GeSi₂C₂Sn (P3m1) | PET-OMat-S (machine-learned potential) | formation enthalpy 0.38 eV/atom
ReMo₂O₉ (P-3m1) | LDA | formation enthalpy -2.17 eV/atom
NbSn2S4Se2 (Cm) | PBE+D3(BJ) | formation enthalpy -0.62 eV/atom
Cu₂Al₃ (P-3m1) | SevenNet-0 (machine-learned potential) | formation enthalpy -0.18 eV/atom
TiAg (P4/nmm) | r2SCAN (remark: doubtful: it includes the strain energy of another functional's geometry) | formation enthalpy -0.03 eV/atom; vs expt.: formation enthalpy = -3.199 kJ/mol (powder, direct synthesis calorimetry)
ordered Ge₀.₅Si₀.₅O₂ (P2₁) | PBE+D3(BJ) (remark: doubtful: it includes the strain energy of another functional's geometry) | formation enthalpy -2.18 eV/atom
NbMoS₄ (Cm) | r2SCAN (remark: doubtful: it includes the strain energy of another functional's geometry) | formation enthalpy -1.10 eV/atom
AuTe2I (Pmma) | r2SCAN (remark: doubtful: it includes the strain energy of another functional's geometry) | formation enthalpy -0.18 eV/atom
pyrite-type germanium(IV) oxide | PBEsol+D3 (remark: doubtful: it includes the strain energy of another functional's geometry) | formation enthalpy -1.63 eV/atom; vs expt.: GeO2 (amorphous): formation enthalpy = -128.3 kcal/mol (298 K, glass)
MgCdSe₂O₈ (C2/m) | rSCAN (remark: doubtful: it includes the strain energy of another functional's geometry) | formation enthalpy -1.31 eV/atom
ilmenite-type zinc tin trioxide | PBE+D3(BJ) | formation enthalpy -1.56 eV/atom
Zr₂SSe₂Te (Pm) | PET-OMat-S (machine-learned potential) (remark: doubtful: it includes the strain energy of another functional's geometry) | formation enthalpy -1.27 eV/atom
Cd₄Zn₂Te₃S₃ (C2) | PBEsol | formation enthalpy -0.50 eV/atom
AuBiTe₄ (P2/m) | AM05 (remark: doubtful: it includes the strain energy of another functional's geometry) | formation enthalpy -0.09 eV/atom
normal spinel magnesium aluminium oxide | RPBE | formation enthalpy -2.79 eV/atom; vs expt.: formation enthalpy = -2299.1 kJ/mol (298.15 K, oxide melt solution calorimetry)
HfSnSi₂O₈ (P1) | PBE | formation enthalpy -2.52 eV/atom